First-principles data

- Cd₂OSe(100) surface (Pnma), 6.0-Å-thick slab: HSE03 ionization potential 5.30 eV
- YScInN₃(100) surface (P4/nmm), 9.9-Å-thick slab: MS0 ionization potential 3.71 eV
- MnSn₂O₂Cl₂ (C2/m), two-dimensional structure, 1 monolayer: vdW-DF-cx (remark: not the ground state) ionization potential 4.79 eV
- Si₂CSn(100) surface (Fmm2), 9.2-Å-thick slab: HSE ionization potential 5.19 eV
- LiBaAlF₆(112̄0) surface (P312), 5.1-Å-thick slab: GGA-PBEsol ionization potential 8.08 eV
- CdTe(110) surface (Pbca), 9.0-Å-thick slab: r2SCAN+rVV10 ionization potential 5.80 eV [lab value: CdTe (F-43m): ionisation energy = 5.78 eV ((110) face)]
- RbInPo(001) surface (Cmcm), 8.3-Å-thick slab: GGA-PBEsol ionization potential 3.58 eV
- MgCuP(001) surface (P4/nmm), 12.2-Å-thick slab: LAK ionization potential 3.09 eV